| formula | symmetry | case | theory | remark | result | experimental value |
|---|---|---|---|---|---|---|
| CaMgNi₄O₈ | I4̄ | - | r2SCAN | - | formation energy from the elements -1.64 eV atom⁻¹ | - |
| AlB2-type molybdenum diboride | - | neutral boron monovacancy, 24-atom cell | LDA | - | density of electronic states g(E) within roughly 0.4 eV on either side of the Fermi level 0.464 states/eV per atom | - |
| GeBi₂Se₂Te₂ | R3m | nanosheet, 1 layer | rev-vdW-DF2 | doubtful | ionization energy 5.37 eV | - |
| GaAlO₃ | R32 | phosphorus incorporated on the oxygen sublattice (site 1 of 2), 1 in 24 | PBEsol | - | calculated maximum gap around the Fermi energy 1.279 eV; calculated ε(lowest unoccupied) − ε(highest occupied) 0.598 eV | GaAlO3 (alloy, R-3c): band gap = 6.45 eV (film, XPS energy-loss onset) |
| PdTeSe | P2₁3 | - | MACE-MPA-0 (machine-learned potential) | - | V/N 22.6 Å^3/atom | - |
| B₂CS | - | nanosheet | PBE0@PBE | doubtful | conduction band minimum below the vacuum level 2.68 eV | - |
| Al₂TaNbN₄O₂ | P1 | carbon incorporated on the nitrogen sublattice (site 2 of 4), 25% C | PBE | - | a-axis lattice constant 5.590 angstrom; unit-cell parameter b 5.834 angstrom; length of lattice vector c 5.871 angstrom; mean dopant-site bond length (CN = 3) 1.991 angstrom; change in average atomic volume 3.921 % | - |
| GeSb₂Se₂Te₂ | R3m | neutral tellurium monovacancy (3-fold site), 28-atom cell | vdW-DF-cx | - | calculated ε(lowest unoccupied) − ε(highest occupied) 0.199 eV | - |
| GaTe (gallium(II) telluride) | R3m | nanosheet, 1 layer | PBE+D3(BJ) | - | average nearest-neighbor distance 2.562 angstrom; distance between the outermost atomic planes 5.014 angstrom; a-axis lattice constant 4.076 angstrom | - |
| Pd2GeSi | Pmn21 | (100) surface, 5.2 Å film | PBEsol | - | density of electronic states g(E) within roughly 0.2 eV on either side of the Fermi level 0.395 states/eV per atom | - |
| PtPdGeSi | Pmc2₁ | (010) surface plane, 6.1 Å film | MS2 | - | density of electronic states g(E) within roughly 0.2 eV on either side of the Fermi level 0.433 states/eV per atom | - |
| theta-tantalum mononitride | P6̄m2 | (112̄0) surface plane, 5.9 Å film | PBE | - | density of electronic states g(E) within roughly 0.2 eV on either side of the Fermi level 0.568 states/eV per atom | - |